| Crystal | Symmetry | Case | Method | Remark | Result | experimental value |
|---|---|---|---|---|---|---|
| Ba2Pd4PSi3 | P4mm, no. 99 | - | PW91 | - | theoretical E_gap 0.00 eV | - |
| FePt2Ni9 | P4/mmm | +3% biaxial strain in the (110) plane, other dimensions held | PBE | - | near-Fermi-level density of states (DOS, window half-width ≈ 0.4 eV) 1.268 states/eV per atom; spin polarisation near the Fermi level -58.85 %; max. atomic spin moment m_s 2.890 Bohr magnetons | - |
| AlAs | Pa-3, no. 205 | - | AM05 | - | mean atomic volume 21.3 Å³/atom | AlAs (F-43m): volume 22.67 Å³/atom (diffraction) |
| SrPbZr2O6 | I-42m, no. 121 | under uniaxial strain of +3% in the [100] direction, other dimensions fixed | PBEsol | - | average nearest-neighbor distance ⟨d_NN⟩ 2.208 Å; shortest bond length from O to its first coordination sphere 2.088 Å; largest O–ligand distance in the first coordination shell 2.119 Å | - |
| HgZnS2 | P3m1, no. 156 | biaxially strained by +3% in the (11-20) plane | r2SCAN | - | mean atomic volume 23.4 Å³/atom | - |
| CrFeNi2 | P4mm, no. 99 | - | MEAM (force field) | - | elastic tensor component C44 76.20 GPa; polycrystalline Poisson's ratio ν (Hill average) 0.350; v_L (polycrystal) 5.595 km s⁻¹; transverse sound velocity v_t of the polycrystalline aggregate 2.685 km s⁻¹; Θ_D (elastic) 398.6 K | - |
| Cs2MnCl6 | Fm-3m, no. 225 | - | PBEsol | - | polycrystalline Poisson's ratio ν (Hill average) 0.270; v_L (polycrystal) 2.478 km s⁻¹; transverse sound velocity v_t of the polycrystalline aggregate 1.391 km s⁻¹; Θ_D (elastic) 150.5 K | - |
| Ni3Si5As | P3m1 | - | LDA | - | theoretical E_gap 0.00 eV | - |
| Ti3Ni3GeSi2 | P-6, no. 174 | - | MACE-MPA-0 (machine-learned potential) | - | E_form -0.75 eV/atom | - |
| MnNbBr6 | P-31m, no. 162 | - | rev-vdW-DF2 | - | max. atomic spin moment m_s 4.108 Bohr magnetons | - |
| MoTeSe | R3m, no. 160 | - | GW (G0W0@PBE) | - | theoretical E_gap 0.86 eV | - |
| Al2O3 | Pna21 | - | r2SCAN+D3(BJ)-ATM | doubtful | directional harmonic mean hole mass ⟨1/m_h*⟩⁻¹ 4.933 m₀ | - |
| MnFeCoSi | F-43m, no. 216 | - | MACE-MPA-0 (machine-learned potential) | - | bulk modulus 159 GPa | - |
| MgCd2PAs | P3m1 | +2.4% uniaxial strain along [11-20] | SCAN | - | mean atomic volume 21.4 Å³/atom | - |
| B1 TaC | - | biaxially strained by +0.75% in the (110) plane | PET-OMat-S (machine-learned potential) | - | elastic strain energy 2.265 meV per atom; average in-plane normal stress (+ tensile, − compressive) 4.229 GPa | - |
| Cd3SeTe2 | I-4m2, no. 119 | - | SevenNet-0 (machine-learned potential) | - | bulk modulus 36 GPa | - |
| NaLiCo2O4 | Pmm2, no. 25 | -2.4% uniaxial deformation along [001] | PBEsol | - | mean atomic volume 9.3 Å³/atom | - |
| VMnP | P4/nmm, no. 129 | - | AM05 | doubtful: it includes the strain energy of another functional's geometry | E_form -0.77 eV/atom | - |
| alpha-MgH2 | P42/mnm | - | PBE+D4 | - | mean atomic volume 9.9 Å³/atom | volume 10.27 Å³/atom (diffraction) |
| Si | C2/m, no. 12 | - | Tersoff (force field) | - | mean atomic volume 21.0 Å³/atom | Si (Fd-3m): volume 20.02 Å³/atom (diffraction) |
| GeBi4Te7 | P-3m1 | +3% biaxial strain in the (0001) plane | rev-vdW-DF2 | - | mean atomic volume 34.2 Å³/atom | - |
| CoAuRuAl | Pmmm | at 9 GPa | PBE | - | net spin moment 0.55 μ_B/atom | - |
| Ta5MoC6 | C2/m, no. 12 | at a pressure of 5 GPa | LDA | - | mean atomic volume 10.5 Å³/atom | - |
| BaSrTi2O6 | Fm-3m, no. 225 | - | HSEsol | - | theoretical E_gap 3.22 eV | Ba0.5Sr0.5TiO3 (alloy, Pm-3m): optical gap 3.2 eV (film, spin-coated at 8000 rpm on Si(100), annealed 850 C, reflectance Tauc plot) |